DFT results

## InPS$_2$Te$_2$ (C2), biaxially strained by -3% in the (001) plane
HSE06@PBE results
computed band gap: 0.89 eV

## C54 TiSi$_2$, -1.2% strain applied along the [010] axis
GGA-PBE results
computed band gap: 0.00 eV
experiment: unstrained TiSi2 (Fddd): band gap 0 eV (a metal, no gap)

## ordered CdGe$_{0.5}$Si$_{0.5}$O$_3$ (R3)
GGA-PBEsol results
computed band gap: 2.00 eV

## WVN$_2$ (Imm2)
rev-vdW-DF2 results
computed band gap: 0.00 eV

## ZrSi$_2$O$_6$ (C222), +2.4% (001) biaxial strain, out-of-plane dimension fixed
MS2 results
computed band gap: 5.22 eV

## ordered Hf$_{0.5}$Zr$_{0.5}$O$_2$ (P2$_1$/c)
mBJ results
computed band gap: 4.88 eV

## Er$_2$Si$_2$O$_7$ (C2/m)
GGA-PBEsol results
computed band gap: 0.49 eV

## Cu$_3$SmBa$_2$O$_7$ (Pmmm)
HSE results
computed band gap: 0.00 eV

## Ga$_2$InP$_2$As (Cm)
r²SCAN results
computed band gap: 1.30 eV

## ordered Zr$_{0.5}$Ti$_{0.5}$Si (Pmc2$_1$), biaxially strained by -2.4% in the (001) plane
GGA-PBEsol results
computed band gap: 0.00 eV

## wurtzite CdO
PBEsol+U results
computed band gap: 0.00 eV
experiment: CdO (phase not stated): band gap 0.84 eV (100 K, indirect, thermoreflectance)

## zinc blende InP (F$\bar{4}$3m), biaxially strained by -2% in the (001) plane
GW (G0W0 from LDA) results
computed band gap: 1.03 eV
experiment: unstrained InP (sphalerite, F-43m): band gap 1.35 eV (at Γ)

## Zn$_2$MgO$_3$ (P3m1), -2% strain applied along the [1$\bar{1}$00] axis
HSE06@PBE results
computed band gap: 3.05 eV
experiment: Zn2MgO3 (alloy, P63mc): band gap 3.99 eV (film, optical transmission)

## ordered Ge$_{0.5}$Sn$_{0.5}$SSe, atomically thin sheet, uniaxial ε = -1.2% along the shortest lattice translation
HSEsol results
computed band gap: 0.99 eV

## Ti (Im-3m), at 20 GPa
WC results
computed band gap: 0.00 eV
experiment: Ti (β (bcc), Im-3m) at ambient pressure: band gap 0 eV (metallic, no gap)

## Ag$_2$SiTeO$_6$ (R3), +3.6% (0001) biaxial strain, out-of-plane dimension fixed
PBE+D3 results
remark: doubtful: the gap is so narrow that the bands may be crossed or inverted
computed band gap: 0.11 eV

## ordered Hf$_{0.5}$Ti$_{0.5}$NiSn (Pmn2$_1$), biaxially strained by +3% in the (100) plane
HSE03 results
computed band gap: 0.22 eV

## VIrSi2 (Pmc21)
rev-vdW-DF2 results
computed band gap: 0.00 eV

## Si$_8$GeCSn$_6$ (Cm), +2.4% strain applied along the [001] axis
GGA-PBEsol results
computed band gap: 0.00 eV

## SnZn$_3$MgO$_6$ (R3m), +1% strain applied along the [1$\bar{1}$00] axis
GGA-PBEsol results
computed band gap: 0.25 eV

## tetragonal GeO$_2$
HSE results
computed band gap: 3.54 eV
experiment: band gap 4.68 eV (rutile)

## GeSi$_2$O$_6$ (C2), biaxially strained by -2.4% in the (001) plane
HSE06@PBE results
computed band gap: 6.77 eV

## ordered ZrTa$_{0.5}$Nb$_{0.5}$N$_2$ (P$\bar{6}$m2), biaxially strained by +0.75% in the (11$\bar{2}$0) plane
GGA-PBE results
computed band gap: 0.00 eV

## BVO$_4$ (I$\bar{4}$), +1.6% strain applied along the [110] axis
GW (G0W0 from PBE) results
computed band gap: 5.16 eV